Simulation summary

Task: estimate the r2SCAN meta-GGA result for an Ag3SbO4(210) slab in P4122.
Answer: surface energy 0.8 J m-2

Q: What does r2SCAN meta-GGA give for Zr4Ge3Si in Pmm2?
A: The cell volume per atom is 18 Å^3/atom.

Q: What does r2SCAN meta-GGA give for Hf3NiPt2Sn3 intermetallic in Imm2?
A: The volumetric mass density is 12.08 g/cm³, the energy relative to the most stable decomposition products is 14 meV/atom and the E_coh is 5.92 eV/atom.

Q: What does r2SCAN+rVV10 give for ordered In0.25Ga0.75Sb0.75As0.25 in R3m?
A: The cell volume per atom is 28 Å^3/atom.

Task: estimate the r2SCAN meta-GGA result for ThCu4Ag in F-43m.
Answer: volumetric mass density 10.47 g/cm³, energy relative to the most stable decomposition products -20 meV/atom, E_coh 4.23 eV/atom and density of states at the Fermi level 0.51 per eV per atom

Task: estimate the r2SCAN meta-GGA result for the (130) surface of HfZr2Si in P42/n.
Answer: vacuum work function 3.6 eV

Q: What does DD-r2SCANH give for Ca2SF2 in P-3m1?
A: The calculated band-gap energy is 6.1 eV.

Q: What does r2SCAN+rVV10 give for the magnesium silver silicide Mg3Ag2Si2 in I-42d?
A: The magnetization M is 0.0 μB/atom.

Task: estimate the r2SCAN+rVV10 result for K3GePo3 in C2/c.
Answer: calculated minimum vertical gap between the valence and conduction bands 0.97 eV

Task: estimate the r2SCAN+U result for a molybdenum(IV) oxide(001) slab in Pbcn.
Answer: vacuum work function 5.0 eV
Experiment gives MoO2 (monoclinic distorted rutile, P21/c) a work function of 5.15 eV (VLEED).

Q: What does r2SCAN meta-GGA give for the potassium hafnium niobium oxide K8HfNb7O24 in R3m (remark: the magnetic order is undecided)?
A: The magnetization M is 0.0 μB/atom.

Q: What does r2SCAN meta-GGA give for Co7Ni intermetallic in P-6m2?
A: The heat of formation is 0.0 eV/atom.

Q: What does HSE06 hybrid DFT give for Gd3O(CO3)3(OH) in P31c?
A: The calculated band-gap energy is 6.0 eV.

Q: What does r2SCAN+U give for a (10-12)-oriented surface of copper technetium oxide CuTcO4 in P3121?
A: The surface energy is 0.2 J m-2.

Task: estimate the r2SCAN+rVV10 result for tungsten dioxydifluoride in R3c.
Answer: incompressibility 20 GPa

Task: estimate the r2SCAN meta-GGA result for SrGa12O19 in P63/mmc.
Answer: heat of formation -2.2 eV/atom

Task: estimate the r2SCAN meta-GGA result for MgSeO4·3H2O in P213.
Answer: G 21 GPa and Young's modulus 53 GPa

Q: What does r2SCAN+rVV10 give for Ga2CdSiAs4 in I-42m?
A: The volumetric mass density is 5.21 g/cm³, the energy relative to the most stable decomposition products is 11 meV/atom and the E_coh is 3.36 eV/atom.

Q: What does r2SCAN meta-GGA give for the (2-11) surface of Na3CdSbO5 in P-1?
A: The surface energy is 0.9 J m-2.

Task: estimate the r2SCAN meta-GGA result for the rubidium iridium selenide RbIrSe2 in R-3m.
Answer: ion-clamped dielectric constant (r²SCAN) 8.96

Q: What does r2SCAN meta-GGA give for CsCu3O2 in P-3m1?
A: The calculated minimum vertical gap between the valence and conduction bands is 1.81 eV.

Q: What does r2SCAN meta-GGA give for the hafnium indium boride Hf5In2B8 in Immm?
A: The heat of formation is -0.8 eV/atom.

Q: What does r2SCAN+D3 give for Co3CuGa4 intermetallic in Im-3m?
A: The cell volume per atom is 12 Å^3/atom.

Q: What does PBE0 give for the scandium gallium oxide ScGa3O6 in Pna21?
A: The heat of formation is -2.4 eV/atom.

Q: What does r2SCAN+rVV10 give for Y3MgN in Pm-3m?
A: The volumetric mass density is 4.39 g/cm³, the energy relative to the most stable decomposition products is 5 meV/atom, the E_coh is 4.78 eV/atom and the density of states at the Fermi level is 0.79 per eV per atom.

Q: What does r2SCAN+rVV10 give for the calcium scandium indium sulfide Ca3Sc8In3S16 in R-3m?
A: The incompressibility is 54 GPa.

Task: estimate the the equilibrium of acceptors and holes (r2SCAN, with DD-RSH-CAM's dopant levels and band edges) result for B8 baria (put: acceptor, on: cation, density: 19, kelvin: 700, level: ddrsh).
Answer: log₁₀ of the hole density p (cm⁻³) at 700 K 11.1 and E_F − E_VBM (T = 700 K) 1.33 eV

Q: What does r2SCAN meta-GGA give for BaAl4O7 in Pmn21?
A: The cell volume per atom is 13 Å^3/atom.

Task: estimate the r2SCAN meta-GGA result for a (11-22)-oriented surface of iron nickel germanide FeNi5Ge3 in P63/mcm.
Answer: vacuum work function 4.8 eV

Task: estimate the r2SCAN+rVV10 result for a W2Nb3Si3C(10-10) slab in P63/mcm.
Answer: vacuum work function 4.9 eV

Q: What does HSE06 hybrid DFT give for the magnesium hafnium tin selenide Mg2HfSn2Se8 in P21?
A: The calculated band-gap energy is 1.6 eV.

Q: What does r2SCAN+U give for Fe7ZnSi4O16 in P21/c?
A: The cell volume per atom is 11 Å^3/atom.